Simulation summary

compound	space group	system	theory	remark	result	experiment
cubic Ca₂O₆SnZr	Fm-3m	at 15 GPa	rigid-ion Morse (force field)	-	volume 13 Å³ per atom	-
GeSiO4	P21	-	PBE	-	volume 16 Å³ per atom	-
hexagonal ordered RuNiGe₀.₅Si₀.₅	P-6m2	-	PBEsol	-	density of states within about 0.2 eV of the Fermi level 0.793 states/eV per atom	-
tetragonal I₂NaTl	P4/mmm	-	PBE	doubtful; without LO-TO splitting	highest zone-center phonon 101 cm⁻¹	-
trigonal titanium(IV) oxide (TiO₂)	P3₁21	under uniaxial strain of +1.6% in the [1-100] direction	PBEsol	-	energy relative to the unstrained cell 0.685 meV/atom; uniaxial stress, positive in tension 0.797 GPa	-
wurtzite ZnS	P63mc	-	PBEsol+D3	-	shear modulus (Hill average) 35.11 GPa; Young's modulus (Hill average) 92.94 GPa; elastic constant C11 136.3 GPa; elastic constant C12 68.23 GPa; elastic constant C13 53.78 GPa	shear modulus = 33.3 GPa (single crystal), Young's modulus = 87.3 GPa (single crystal), C11 = 124 GPa (wurtzite (2H), single crystal, 298 K), C12 = 59 GPa (single crystal, ultrasonic), C13 = 45 GPa (single crystal, ultrasonic)
rhombohedral AlBSb₂	R3m	(0001)-plane biaxial strain: +1%	vdW-DF-C09	-	volume 24 Å³ per atom	-
HfTi2ZrSi4	Pmmm	-	r²SCAN	-	density 6.178 g/cm³; mean distance to the nearest neighbour 2.695 Å; lattice constant a 3.775 Å; lattice constant b 4.405 Å; lattice constant c 7.723 Å; mean distance from the Zr site to its 12 nearest neighbours 2.850 Å	-
orthorhombic antimony tritelluride (Sb₂Te₃)	Pnma	-	LDA	doubtful: the gap is so narrow that the bands may be inverted	hole mass (harmonic mean over directions) 0.870 m_e	Sb2Te3 (trigonal, R-3m): hole mass = 0.34 m_e (density-of-states)
Pd4GeSi3	Pm	-	SevenNet-l3i5 (machine-learned potential)	-	lowest optical phonon at the zone centre (negative if imaginary) 60.02 cm⁻¹	-
2H-stannic sulfide	-	(0001)-plane biaxial strain: +0.8%	BLYP+D3(BJ)	doubtful: it relaxed to a cell whose proportions differ from the given one's by over 8%	volume 23 Å³ per atom	-
monoclinic bismuth antimonide (BiSb)	P2/c	-	PBEsol	-	shortest distance from Sb to its first shell of neighbours 2.929 Å; longest distance from Sb to its first shell of neighbours 3.504 Å	-
orthorhombic CeNiSi₂	Cmcm	-	PBEsol	-	density of states within about 0.2 eV of the Fermi level 1.087 states/eV per atom	-
monoclinic GeN₄Sn₂	P2₁/m	-	LDA	-	formation energy -0.1 eV per atom	-
rhombohedral AgCu₃Mg₂	R-3m	-	LDA	-	lattice constant a 4.876 Å; lattice constant c 12.71 Å; density 6.611 g/cm³; mean distance to the nearest neighbour 2.601 Å	-
tetragonal ordered Sc₀.₇₅Ga₀.₂₅N	P4/mmm	-	PET-OMat-S (machine-learned potential)	-	lowest optical phonon at the zone centre (negative if imaginary) -70.00 cm⁻¹	-
monoclinic CoNi₃Si₄	Pm	-	PBEsol	-	shortest distance from Ni to its first shell of neighbours 2.251 Å; longest distance from Ni to its first shell of neighbours 2.686 Å	-
Sr2ScTaO6	P4/mmm	-	PBE	doubtful	electron effective mass 0.45 electron masses	-
tetragonal BrI₅K₂Os	I4mm	-	RPBE	-	volume 43 Å³ per atom	-
antifluorite potassium chloroplatinate	Fm-3m	-	LDA	-	calculated band gap 1.6 eV	-
orthorhombic Ge₂MoNbSi₂	F222	-2.25% [100] uniaxial strain, lateral dimensions fixed	r²SCAN	-	density of states within about 0.2 eV of the Fermi level 0.406 states/eV per atom; energy relative to the unstrained cell 9.319 meV/atom; uniaxial stress, positive in tension -9.001 GPa	-
trigonal B₃GaN₃P	P3m1	in the unit cell of AlB₃N₃P	PBE+D3(BJ)	-	mean distance to the nearest neighbour 1.697 Å; mean distance from the Ga site to its 3 nearest neighbours 1.742 Å	-
Hg	P6/mmm	+0.8% uniaxial strain along [0001]	r²SCAN	-	volume 28 Å³ per atom	unstrained Hg (P21/c): volume = 45.13 Å³/atom (diffraction)
trigonal AsB₃Ga₃N₅	P3m1	at 2 GPa	r²SCAN	-	density of states within about 0.4 eV of the Fermi level 0.110 states/eV per atom	-
tetragonal GeN₈Si₄Zr	I-4	(001)-plane biaxial strain: +0.8%	r²SCAN	-	strain normal to the (001) plane -1.329 %	-
MgSiO3	Cm	+1.5% biaxial strain in the (100) plane	HSE06@PBE	-	calculated smallest direct gap 3.740 eV	unstrained MgSiO3 (enstatite, Pbca): band gap = 8.8 eV (300 K, normal-incidence specular reflectance)
trigonal ordered WSnS₂.₅Te₁.₅	P3m1	(0001)-plane biaxial strain: -0.5%	rev-vdW-DF2	-	volume 23 Å³ per atom	-
SnO2	P42/nmc	-	LDA (VWN)	-	calculated band gap 0.9 eV	SnO2 (P42/mnm): band gap = 3.6 eV (n-type)
cubic B₄N₃P	P-43m	-	PBE	without LO-TO splitting	highest zone-center phonon 1153 cm⁻¹	-
monoclinic ordered Ge₀.₂₅Si₀.₇₅C	Cm	+4.5% [001]/[010] shear strain	PBEsol	-	mean distance to the nearest neighbour 1.889 Å; shortest distance from Si to its first shell of neighbours 1.873 Å; longest distance from Si to its first shell of neighbours 1.928 Å	-
Hf2ZrTiS8	P-42m	-	LDA	without LO-TO splitting	highest zone-center phonon 391 cm⁻¹	-
orthorhombic O₆Pb₂SnTi	Amm2	-	PBE	without LO-TO splitting	highest zone-center phonon 752 cm⁻¹	-